DFT results

[SevenNet-0 (machine-learned potential)] Cs2NaAuCl6 (I4/mmm), P = 1.5 GPa: volume = 29.8 Å³ per atom
[r2SCAN meta-GGA] PbPtAs2 (R3m), P = 4 GPa: electronic DOS in a window of about ±0.2 eV centered on the Fermi energy = 0.430 states/eV per atom, ⟨vF⟩ = 6.356 10⁵ m/s
[r2SCAN meta-GGA] HfSi2O6 (C222), biaxially strained by -0.8% in the (100) plane: calculated band gap = 5.44 eV
[GFN1-xTB (tight binding)] SnSi3Ge4 (Amm2), -3% biaxial strain in the (010) plane: ΔE vs. the undeformed cell = 17.13 meV/atom, mean in-plane stress σ∥ (positive = tensile) = -3.727 GPa
[DFT (PBEsol)] Sr2CaSn3O9 (P4/mmm), P = 4.5 GPa: volume = 12.9 Å³ per atom
[DFT (PBE)] CuSe (Cmcm), +1.6% biaxial strain in the (001) plane, other dimensions held: electronic DOS in a window of about ±0.4 eV centered on the Fermi energy = 0.388 states/eV per atom
[r2SCAN meta-GGA] ThCN (C2/m), biaxially strained by +1% in the (100) plane: cell length a = 6.927 Å, cell parameter along the b axis = 4.011 Å, c-axis length = 7.439 Å, density ρ = 8.301 g/cm³, mean nearest-neighbour distance = 1.992 Å, distance from carbon to the closest atom in its first coordination shell = 1.253 Å
[DFT (PBE)] CdTiO2S (P4/mmm), keeping the PbTiO2S lattice: calculated band gap = 0.00 eV
[RPBE] MoSe2, freestanding sheet, biaxial strain ε∥ = -1%: ΔE vs. the undeformed cell = 2.647 meV/atom, avg. in-plane σ2D (tension > 0) = -1.319 N/m
[PET-OMat-S (machine-learned potential)] zinc-blende GaN (F-43m), +1.2% biaxial strain in the (110) plane: lowest zone-centre optic mode frequency (negative when imaginary) = 490.9 cm-1
[LDA+U] Pb2FeNbO6 (Pmm2), ferromagnetic order: largest on-site spin moment = 4.171 μ_B [measured: PbFe0.5Nb0.5O3 (alloy, rhombohedral perovskite, R3): ordered moment 0.8 μB (polycrystal, for Fe, 77 K, neutron diffraction)]
[DFT (PBE)] LuTaS2Se2, sheet: enthalpy of formation = -1.24 eV/atom
[r2SCAN meta-GGA] ordered Hg0.5Zn0.5S (Cm), (001) biaxial strain, ε∥ = +1.6%, ε⊥ = 0: calculated lowest direct band-gap energy E_dir = 0.808 eV
[HSE06 hybrid DFT] ordered AlSe0.5S0.5 (R3m), P = 4.5 GPa: calculated band gap = 1.53 eV
[EAM (force field)] L10 FeNi, biaxially strained by +1% in the (001) plane (remark: without LO-TO splitting): maximum zone-center phonon frequency (no LO-TO splitting) = 518 cm-1
[GFN1-xTB (tight binding)] Co2NiSi6 (I4/mmm), -1% axial strain in the [110] direction: ΔE vs. the undeformed cell = 0.106 meV/atom, uniaxial stress σ (positive in tension) = -0.457 GPa
[DFT (PBE)] ordered RbCl0.5Br0.5 (P4/mmm), biaxially strained by +3% in the (001) plane: ΔE vs. the undeformed cell = 7.094 meV/atom, mean in-plane stress σ∥ (positive = tensile) = 1.047 GPa
[DFT (PBE)] NaCrSe2 (C2/m), P = 1 GPa (remark: not the ground state): volume = 20.6 Å³ per atom [measured: NaCrSe2 (R-3m) at ambient pressure: volume 20.50 Å³/atom (300 K, diffraction)]
[mBJ] KBiSn2O6 (P4/mmm) (remark: doubtful): orientationally averaged effective hole mass (harmonic average) = 2.071 mₑ
[DFT (PBEsol)] Ge7Si (C2/m), +1% biaxial strain in the (001) plane: longest Ge bond length in the first coordination shell = 2.485 Å, strain perpendicular to the (001) plane = -0.460 %
[PET-OMat-S (machine-learned potential)] RhNiAl2 (P4/mmm), biaxially strained by -2.4% in the (001) plane: lowest zone-centre optic mode frequency (negative when imaginary) = 145.5 cm-1
[SevenNet-0 (machine-learned potential)] Nb2Mo2Se5Te3 (Pm) (remark: doubtful: it includes the strain energy of another functional's geometry): enthalpy of formation = -0.64 eV/atom
[DFT-LDA] Mn4Zn3Pd (Im-3m): cell length a = 5.873 Å, density ρ = 8.563 g/cm³, mean nearest-neighbour distance = 2.543 Å
[PET-MAD-S 1.6 (machine-learned potential)] L12 TaIr3: bulk modulus B0 = 273 GPa
[PET-OMAD-S (machine-learned potential)] LiCuInS3 (Imm2), at 4.5 GPa: volume = 17.1 Å³ per atom
[SevenNet-l3i5+D3(BJ) (machine-learned potential)] ordered SnS1.75Se0.25 (Cm), biaxially strained by +1.5% in the (100) plane: volume = 23.4 Å³ per atom
[mBJ] YGa2N3 (Immm): orientationally averaged effective hole mass (harmonic average) = 0.694 mₑ
[DFT (PBE)] AgScO2 (R-3m), keeping the AgFeO2 lattice: calculated band gap = 1.38 eV
[DFT (PBE)] ordered Mg0.25Cd0.25Zn0.5O (P3m1), P3m1 ordering, 30% unlike pairs: effective mass of electrons = 0.15 mₑ
[DFT (PBEsol)] ZrTi2N3 (P-3m1), +3% biaxial strain in the (0001) plane: electronic DOS in a window of about ±0.2 eV centered on the Fermi energy = 0.379 states/eV per atom, ΔE vs. the undeformed cell = 26.38 meV/atom, mean in-plane stress σ∥ (positive = tensile) = 13.64 GPa
[DFT (PBEsol)] NiO (R-3m), biaxially strained by +1.2% in the (11-20) plane: calculated band gap = 0.67 eV [measured: unstrained NiO (R-3m): band gap 4.0 eV (powder, O K-edge x-ray emission and absorption)]
[PW91] MnNiO2 (I4_1/amd): net spin moment = 1.55 μ_B/atom